Simulation summary

Task: estimate the RPBE result for AlLi2Ti (space group Fm-3m).
Answer: volume per atom 15 Å^3/atom

Q: What does GW (G0W0@LDA) give for tetragonal BaO3Ti?
A: The computed band-gap energy is 3.4 eV.
In experiments on it, the band gap is 3.1 eV (powder, diffuse reflectance).

Q: What does SevenNet-0 (machine-learned potential) give for AuGaO4Sr2 (space group P4/mmm)?
A: The c44 is 32.59 GPa.

Task: estimate the DFT (PBEsol) result for CrFeHgZn (space group P4mm) (pressurized to 8 GPa) (remark: not the ground state).
Answer: relative volume change -5.754 %

Task: estimate the DFT (PBEsol) result for Ru (space group Fm-3m).
Answer: volume per atom 13 Å^3/atom
In experiments on Ru (P63/mmc), the volume is 13.55 Å³/atom (diffraction).

Q: What does DFT (PBEsol) give for CdMgO4Sn2 (space group Pm)?
A: The crystal density is 5.687 g/cm^3, the average nearest-neighbor distance is 2.083 Å, the a is 5.806 Å, the unit-cell parameter b is 3.477 Å, the unit-cell parameter c is 6.339 Å and the conventional unit cell angle β is 91.55 deg.

Q: What does r2SCAN meta-GGA give for AlAs4Ga3 (space group P3m1)?
A: The a is 3.998 Å, the unit-cell parameter c is 13.18 Å, the crystal density is 4.877 g/cm^3 and the average nearest-neighbor distance is 2.453 Å.

Q: What does r2SCAN meta-GGA give for NbW3Se8 (space group Pmm2) (remark: doubtful)?
A: The DOS near E_F (about ±0.4 eV) is 0.249 states/eV per atom.

Task: estimate the MACE-MPA-0 (machine-learned potential) result for AlLaO6Sc2 (space group R3) (pressurized to 12 GPa).
Answer: volume per atom 11 Å^3/atom

Q: What does revPBE give for LiRhAl2 (space group Fm-3m) (on the lattice of LiRhGa2)?
A: The DOS near E_F (about ±0.2 eV) is 0.378 states/eV per atom and the ⟨v_F⟩ is 8.020 10⁵ m/s.

Task: estimate the DFT (PBE) result for CdGa2Sb2 (space group Cmmm) (remark: doubtful: it includes the strain energy of another functional's geometry).
Answer: enthalpy of formation 0.2 eV/atom

Q: What does DFT-LDA give for HfZr2WF12 (space group R-3m) (-0.75% uniaxial strain along [1-100])?
A: The DOS near E_F (about ±0.4 eV) is 0.513 states/eV per atom, the E(ε) − E(0) is 0.117 meV/atom and the stress along the uniaxial loading direction (positive for tension) is -0.258 GPa.